Relaxed structures from a DFT study of AlAs (F-43m) with C on 1.56% of the As sites (3.4×10²⁰ cm⁻³); periodic array of neutral dopants, at the undoped r2SCAN lattice

They can include metastable forms, forms that only their symmetry keeps from distorting, and reference structures, such as a clean host or a free molecule. Many lattices were held, and may come from another functional.

A doped cell (64 Al, 63 As and 1 C atoms), relaxed in r2SCAN on the undoped crystal's lattice:
128
Lattice="0 11.3574 11.3574 11.3574 0 11.3574 11.3574 11.3574 0" pbc="T T T"
As 1.402 1.35 1.35
As 10.008 9.955 1.35
As 4.258 4.257 1.419
As 7.1 7.099 1.419
Al 0.013 2.802 2.802
Al 5.679 2.839 2.839
Al 2.838 5.674 2.844
Al 8.518 5.679 2.839
Al 5.683 8.52 2.844
Al 8.555 11.345 2.802
As 12.777 9.938 4.245
As 4.258 1.419 4.257
As 1.406 4.259 4.259
As 7.098 4.259 4.259
As 4.258 7.099 4.261
As 9.939 7.099 4.257
As 7.098 9.951 4.259
As 9.942 12.773 4.254
Al 2.838 2.844 5.674
Al 8.518 2.839 5.679
Al 0.013 5.716 5.716
Al 5.679 5.679 5.679
Al 2.844 8.513 5.706
Al 8.514 8.52 5.674
Al 14.192 8.523 5.673
Al 5.641 11.345 5.716
Al 11.362 11.352 5.673
Al 8.519 14.196 5.679
As 7.1 1.419 7.099
As 4.258 4.261 7.099
As 9.939 4.257 7.099
As 7.097 7.099 7.099
As 12.777 7.097 7.097
As 9.937 9.937 7.097
As 15.618 9.938 7.097
As 7.094 12.773 7.102
As 12.777 12.778 7.097
As 9.942 15.621 7.102
As 1.402 7.169 7.169
As 4.189 9.955 7.169
Al 5.683 2.844 8.52
Al 2.844 5.706 8.513
Al 8.514 5.674 8.52
Al 14.192 5.673 8.523
Al 5.652 8.513 8.513
Al 11.356 8.517 8.517
Al 17.042 8.523 8.523
Al 8.512 11.352 8.523
Al 14.198 11.358 8.517
Al 5.641 14.16 8.531
Al 11.362 14.203 8.523
Al 8.555 17.073 8.531
Al 0.251 8.769 8.769
Al 2.588 11.107 8.769
As 12.777 4.245 9.938
As 9.937 7.097 9.937
As 15.618 7.097 9.938
C 1.42 9.938 9.938
As 7.085 9.938 9.938
As 12.777 9.938 9.938
As 18.47 9.938 9.938
As 4.189 12.707 9.92
As 9.937 12.778 9.938
As 15.618 12.778 9.937
As 7.098 15.616 9.924
As 12.777 15.63 9.938
As 10.008 18.526 9.92
As 10.008 1.35 9.955
As 7.098 4.259 9.951
As 4.189 7.169 9.955
Al 2.588 8.769 11.107
Al 0.251 11.107 11.107
Al 8.555 2.802 11.345
Al 5.641 5.716 11.345
Al 11.362 5.673 11.352
Al 8.512 8.523 11.352
Al 14.198 8.517 11.358
Al 5.652 11.362 11.362
Al 11.356 11.358 11.358
Al 17.042 11.352 11.352
Al 2.844 14.17 11.362
Al 8.514 14.201 11.356
Al 14.192 14.203 11.352
Al 5.683 17.032 11.356
Al 11.353 17.063 11.362
Al 8.545 19.871 11.362
As 4.189 9.92 12.707
As 12.795 18.526 12.707
As 9.942 4.254 12.773
As 7.094 7.102 12.773
As 12.777 7.097 12.778
As 9.937 9.938 12.778
As 15.618 9.937 12.778
As 7.097 12.776 12.776
As 12.777 12.778 12.778
As 18.46 12.773 12.773
As 9.939 15.618 12.776
As 15.613 15.621 12.773
Al 8.519 5.679 14.196
Al 5.641 8.531 14.16
Al 11.362 8.523 14.203
Al 2.844 11.362 14.17
Al 8.514 11.356 14.201
Al 14.192 11.352 14.203
Al 11.359 14.201 14.201
Al 17.035 14.196 14.196
Al 14.184 17.073 14.16
Al 11.353 19.871 14.17
As 9.942 7.102 15.621
As 7.098 9.924 15.616
As 12.777 9.938 15.63
As 9.939 12.776 15.618
As 15.613 12.773 15.621
As 12.791 15.616 15.616
As 18.456 15.616 15.616
As 15.613 18.46 15.612
Al 5.683 11.356 17.032
Al 11.359 17.032 17.032
Al 17.035 17.037 17.037
Al 8.555 8.531 17.073
Al 11.353 11.362 17.063
Al 14.184 14.16 17.073
As 10.008 9.92 18.526
As 12.795 12.707 18.526
As 15.613 15.612 18.46
As 18.46 18.46 18.46
Al 8.545 11.362 19.871
Al 11.353 14.17 19.871
